Computed values

ScBiSb2Te6, neutral Te vacancy (site 2 of 6) in a sheet, 20-atom cell by DFT-PBEsol (remark: doubtful) → IP 4.9 eV
ceria (CeO₂) (Fm-3m), O-site N (NO), 1 in 16 by DFT-PBEsol → total spin moment m_s of the cell 1 Bohr magnetons, maximum local spin moment 0.401 Bohr magnetons
MgHgSeTe (P3m1), (11-20) surface, 8.9 Å film by PET-MAD-S 1.6 (machine-learned potential) → γ_surf 0.2 J m⁻²
tetragonal Hf₂GeSiO₈ (I-4) by DFT-PBE (remark: doubtful: it includes the strain energy of another functional's geometry) → ΔE_f -2.8 eV atom⁻¹
hexagonal TaSi₂, (0001) slab, 4.4 Å film by DFT-PBE → work function 4.3 eV; vs experimental value: TaSi2 (P6222): work function = 4.71 eV (298 K)
monoclinic tantalum vanadium niobium carbide (TaV₂Nb₃C₆) (C2/m) by DFT-PBEsol → calculated band gap 0.0 eV
tetragonal titanium zirconium tin oxide (Ti₂ZrSnO₈) (I-4) by WC → hole conductivity effective mass (directional harmonic mean) 2.539 m_e, ω_max(Γ) of the simulation cell 754.0 cm^-1
SnGeSe4 (I-4), Fe substituting for Sn, 1 in 5 by DFT-PBEsol → total spin moment m_s of the cell 4 Bohr magnetons, maximum local spin moment 3.017 Bohr magnetons
orthorhombic zirconium platinum silicide (ZrPtSi) (Pnma), (001) slab, 7.5 Å film by MACE-MPA-0+D3(BJ) (machine-learned potential) → γ_surf 2.8 J m⁻²
trigonal Te by SevenNet-0+D3(BJ) (machine-learned potential) (remark: doubtful) → atomic volume 31 Å³/atom; vs experimental value: volume = 33.94 Å³/atom (diffraction)
orthorhombic intermetallic Ta₂W (Fmmm), (100) slab, 4.8 Å film by PET-OMat-S (machine-learned potential) → γ_surf 2.9 J m⁻²
Hf2GeSiTe2 (P-4m2), V substituting for Hf, 1 in 8 by DFT-PBEsol → cell length a 3.655 angstrom, length of lattice vector c 9.448 angstrom, average of the 8 shortest interatomic distances from the doping site 2.736 angstrom, ΔV/V (per-atom volumes) 0.548 %
TiO₂ (anatase), (110) slab, 6.7 Å film by Buckingham (force field) → γ_surf 2.2 J m⁻²; vs experimental value: TiO2 (anatase, I41/amd): mean surface energy = 0.74 J/m² (anhydrous surface)
tetragonal calcium palladium arsenide (CaPd₂As₂) (P4/mmm) by DFT (r2SCAN) → DOS within ~0.4 eV of E_F 0.391 states/eV per atom
cubic In₄SbAs₃ (P-43m) by CHGNet 0.3.0 (machine-learned potential) → ω_max(Γ) of the simulation cell 121.4 cm^-1, mixing energy relative to InAs and InSb in the F-43m structure 3.072 meV per atom
monoclinic tungsten molybdenum sulfide (W₂MoS₆) (Cm), 2D sheet, 1 layer by HSE06@PBE → calculated band gap 2.5 eV